| Formula | Space group | Case | Method | Remark | Result | expt. |
|---|---|---|---|---|---|---|
| Co16La2V | R3m, No. 160 | - | r2SCAN meta-GGA | - | formation energy from the elements 0.01 eV atom⁻¹ | - |
| Ga2O5Se | Pbcm, No. 57 | - | r2SCAN+rVV10 | - | formation energy from the elements -1.57 eV atom⁻¹ | - |
| As3GaNi3 | Pmn2_1, No. 31 | - | r2SCAN+rVV10 | - | formation energy from the elements -0.31 eV atom⁻¹ | - |
| orthorhombic Ag2O4S | Fddd, No. 70 | - | r2SCAN+rVV10 | - | formation energy from the elements -1.01 eV atom⁻¹ | formation enthalpy = -715 kJ/mol, or -1.06 eV/atom (orthorhombic, 298 K) |
| Au3P3Ru | P-1, No. 2 | - | r2SCAN+rVV10 | - | formation energy from the elements -0.25 eV atom⁻¹ | - |
| orthorhombic CrN | Pmmn, No. 59 | - | DFT (PBEsol) | - | magnetic moment 0.00 μ_B/atom | - |
| In2WN2 | P-6m2 | - | r2SCAN meta-GGA | - | mean atomic volume 15.4 Å³/atom | - |
| CCuFe | R-3m, No. 166 | - | r2SCAN meta-GGA | the magnetic order is undecided | magnetic moment 0.92 μ_B/atom | - |
| PdPtSr2 | Amm2, No. 38 | - | r2SCAN+rVV10 | - | magnetic moment 0.00 μ_B/atom | - |
| NbRuS4 | R-3m | - | r2SCAN+rVV10 | - | mass per unit volume 4.72 g cm⁻³; decomposition energy (negative if stable) 245 meV per atom; E_coh per atom 5.03 eV atom⁻¹; density of states at the Fermi level 0.44 per eV per atom | - |
| Al2Br6DyP | P3, No. 143 | - | r2SCAN+rVV10 | - | formation energy from the elements -1.43 eV atom⁻¹ | - |
| MgBeTe2 | Pmc21 | - | r2SCAN+rVV10 | - | mass per unit volume 4.34 g cm⁻³; decomposition energy (negative if stable) 55 meV per atom; E_coh per atom 3.37 eV atom⁻¹ | - |
| HfNiTe4 | P2/m, No. 10 | - | r2SCAN+rVV10 | - | magnetic moment 0.00 μ_B/atom | - |
| GeTi2Zn3 | P6_3/mmc, No. 194 | - | r2SCAN meta-GGA | - | formation energy from the elements -0.29 eV atom⁻¹ | - |
| Mg11Mn7Fe2GaRhGe8O40 | R3m | - | r2SCAN+U | - | formation energy from the elements -2.30 eV atom⁻¹ | - |
| Cs8FN9O5Se | P1, No. 1 | - | HSE06 hybrid DFT | - | calculated lowest direct bandgap 3.15 eV; calculated band gap with SOC 3.14 eV | - |
| FeMn3Ti2 | P6_3/mmc, No. 194 | - | r2SCAN meta-GGA | - | bulk elastic modulus 123 GPa | - |
| AsLaSe | C2/m, No. 12 | - | r2SCAN+rVV10 | - | bulk elastic modulus 68 GPa | - |
| BLiO2 | Pna2_1, No. 33 | - | GW (G0W0 from r2SCAN) | - | calculated band-gap energy 11.60 eV | BLiO2 (P21/c): optical gap = 7.56 eV (vacuum-UV transmission cutoff) |
| Al2O6W | P2_1/c, No. 14 | spin polarization neglected | r2SCAN meta-GGA | - | mass per unit volume 6.05 g cm⁻³; E_coh per atom 6.39 eV atom⁻¹ | - |
| Cu2TiO3(SeO3) | P-1 | - | r2SCAN+rVV10 | - | magnetic moment 0.00 μ_B/atom | - |
| AsIZn2 | I-42d, No. 122 | light: lamp, lifetime: 1, gap: HSE06, bands: semilocal, shift: -0.2 | AMSET (on r2SCAN's bands) | with an input set by hand | electron mobility in the cell 191.9 cm² V⁻¹ s⁻¹; hole mobility in the cell 22.0 cm² V⁻¹ s⁻¹ | - |
| O2SZn3 | P3, No. 143 | - | r2SCAN+rVV10 | - | formation energy from the elements -1.37 eV atom⁻¹ | - |
| Ag3O3Sc | P-1, No. 2 | - | r2SCAN meta-GGA | - | formation energy from the elements -1.46 eV atom⁻¹ | - |